CsK2Tl3I6 in Cm | LDA | V/N 41.8 Å³ per atom
LaIrAl6 in P4/mmm | SG4 | V/N 19.1 Å³ per atom
In₂SiGeO₆ in P31m | MACE-MPA-0 (machine-learned potential) | V/N 14.7 Å³ per atom
Pt₃Ni₂Au in P4/mmm, at 2.5 GPa | r²SCAN (remark: doubtful) | V/N 14.1 Å³ per atom
rhombohedral LaAlO3 in R-3c | SevenNet-0 (machine-learned potential) | V/N 11.1 Å³ per atom; vs experimental value: volume = 10.85 Å³/atom (diffraction)
ZrIrPtZn in I4̄m2 | r²SCAN | V/N 15.9 Å³ per atom
SO2 in P1, at 1 GPa | PET-MAD-S 1.6+D3(BJ) (machine-learned potential) | V/N 16.6 Å³ per atom; vs experimental value: SO2 (Aea2) at ambient pressure: volume = 18.45 Å³/atom (143 K, diffraction)
RaSrSeTe in R3m | PBEsol | V/N 37.1 Å³ per atom
SnGe in C2/m, at 4 GPa | r²SCAN | V/N 27.0 Å³ per atom
PtGaGe in F-43m | r2SCAN+rVV10 | V/N 17.5 Å³ per atom
Ta₃Mo₃Ge₂Si in P6̄2m | HSE12s | V/N 15.4 Å³ per atom
MgCd2Zn2Te5 in R3m | PBEsol | V/N 31.4 Å³ per atom